When C₄H₁₀O₃Se₃ in P1 is calculated with r2SCAN+D4, the net magnetic moment is 0.0 μB per atom.
As measured, Cr2P (Imm2) has a volume of 12.10 Å³/atom (diffraction). We ran r²SCAN on dichromium phosphide in P6̄2m (treated as non-magnetic) and found that its volume is 11 Å³ per atom.
We ran r2SCAN+rVV10 on Cs2SnI4 in I4/mmm and found that its volume is 51 Å³ per atom.
When double perovskite Sr₂ScTaO₆ in P2₁/c is calculated with PBE, the formation energy is -3.2 eV per atom.
As measured, Li3PO4 (Pnma) has an optical gap of 8.37 eV (single crystal, 78 K, optical absorption edge at K = 100 cm-1). We ran evGW0 from r2SCAN on gamma-trilithium phosphate and found that its least direct gap by evGW0 is 10.16 eV.
When PdSe2 (Pbca) is measured, the band gap is 0.49 eV (layered pentagonal, 300 K, photoconductor spectral response). When orthorhombic palladium diselenide is calculated with HSE06, the calculated band gap is 0.6 eV.
When K₄Li₂Hg₂S₅ in Imm2 is calculated with r2SCAN+rVV10, the formation energy is -1.0 eV per atom.
When MgNiSi₂ in Cmcm is calculated with r²SCAN, the shear modulus is 56 GPa and the Young's modulus is 143 GPa.
When Hf₆Co₈Be₁₅ in Fm3̄m is calculated with r²SCAN, the formation energy is -0.3 eV per atom.
When Pb₂YF₇ in C2/c is calculated with r²SCAN, the electronic permittivity by r2SCAN is 3.15.
We ran PBEsol+U+V (U and V by linear response) on pyrolusite (manganese dioxide) (element: Mn) and found that its largest moment of an atom by PBEsol+U+V is 2.67 μB.
When MnPtF₆ in R3̄ is calculated with r2SCAN+U+rVV10, the calculated least direct gap is 2.26 eV.
We ran GW (G₀W₀@r2SCAN) on indium(I) iodide in Cmcm (start: r²SCAN) and found that its calculated band gap is 1.9 eV.
When VOF in Pca21 is calculated with r2SCAN+rVV10, the volume is 11 Å³ per atom.
When LiBaMnO3 in Cmcm is calculated with r2SCAN+U, the formation energy is -2.4 eV per atom.
We ran PBE on Ti₄Fe₃Rh in Im3̄m and found that its volume is 13 Å³ per atom.
We ran r²SCAN on Ce₂MgSn₄Bi in I4/mmm and found that its density is 7.62 g/cm³, its cohesive energy is 3.66 eV/atom and its states at Fermi level is 0.611 per eV per atom.
We ran r2SCAN+rVV10 on Si₆C₈N₃F₁₅ in P3̄ and found that its density is 2.51 g/cm³, its energy above competing phases is 11 meV/atom, its cohesive energy is 5.90 eV/atom and its states at Fermi level is 0.00 per eV per atom.
When Hf₃Ni₂Os₃B₂ in Cmmm is calculated with r²SCAN, the net magnetic moment is 0.0 μB per atom.
When K₃Au₃Sb₂ in R3̄m is calculated with r2SCAN+rVV10, the shear modulus is 11.9 GPa and the Young's modulus is 30.9 GPa.
We ran r2SCAN+U+V (U and V by linear response) on FeB₂O₄ in P1̄ (element: Fe) and found that its band gap by r2SCAN+U+V is 5.96 eV.
We ran r²SCAN on SrCaMg2Si2 in P4/nmm and found that its density is 2.63 g/cm³, its energy above competing phases is 16 meV/atom and its cohesive energy is 3.25 eV/atom.
When BaAg₂O₂ in I4₁/amd is calculated with r2SCANh, the formation energy is -1.3 eV per atom.
When AlCr(BO₃)₂ in R3̄ is calculated with PBE, the shear modulus is 123.7 GPa and the Young's modulus is 307 GPa.